Calculated properties

Task: estimate the MS-PBEl result for SnMo3S2Te6 in P3m1.
Answer: density of states within about 0.4 eV of the Fermi energy 0.248 states/eV per atom

Q: What does MACE-MPA-0 (machine-learned potential) give for IrFeCaGe2 in #119 (+1.5% biaxial strain in the (100) plane, other dimensions held)?
A: The energy difference ΔE with respect to the unstrained lattice is 5.162 meV atom⁻¹ and the mean biaxial stress (tension positive) is 3.018 GPa.

Q: What does PET-OMat-S (machine-learned potential) give for InCuAg2S4 in #42?
A: The atomic volume is 22.5 Å^3/atom.

Task: estimate the PBEsol result for Mn5Si2Al in #139 (remark: without LO-TO splitting).
Answer: highest Γ-point phonon frequency 392 1/cm

Task: estimate the HSE06+D3(BJ) result for CH4N2O in #18 (at 0.5 GPa) (remark: doubtful: it relaxed to a cell whose proportions differ from the given one's by over 8%).
Answer: calculated minimum vertical band gap 7.174 eV and directional harmonic mean hole mass ⟨1/mh*⟩⁻¹ 2.838 m0

Q: What does HSE06 give for KB3S5 in #1?
A: The calculated band gap is 3.63 eV.

Task: estimate the LDA result for ordered TiMnCoGa0.5Al0.5 in #115.
Answer: elastic constant C13 154.3 GPa, elastic constant C33 335.3 GPa, elastic constant C44 119.6 GPa, largest local magnetic moment (spin contribution) 0.794 Bohr magnetons, E_MAE (easy axis > 0) 0.000 meV atom⁻¹ and Ku 0.001 MJ/m³

When unstrained Bi3AgS5 (C2/m) is measured, the volume is 24.56 Å³/atom (293 K, diffraction).
Q: What does r2SCAN give for pavonite (Bi3AgS5) (+3% biaxial strain in the (100) plane)?
A: The atomic volume is 25.7 Å^3/atom.

Q: What does LDA give for CuMgBa in #129 (+2% biaxial strain in the (001) plane, other dimensions held)?
A: The calculated band gap is 0.00 eV.

Task: estimate the r2SCAN result for In2CuAuSb4 in #156 (remark: doubtful).
Answer: density of states within about 0.2 eV of the Fermi energy 0.431 states/eV per atom

Task: estimate the PBEsol result for SnZnMn6 in #187 (on the lattice of Mn6ZnGe).
Answer: net magnetic moment μ 0.75 Bohr magnetons per atom

Task: estimate the PET-OMat-S (machine-learned potential) result for Ni5Ir in #12 (+0.8% uniaxial strain along [001]).
Answer: energy difference ΔE with respect to the unstrained lattice 0.558 meV atom⁻¹ and uniaxial stress (tension positive) 1.954 GPa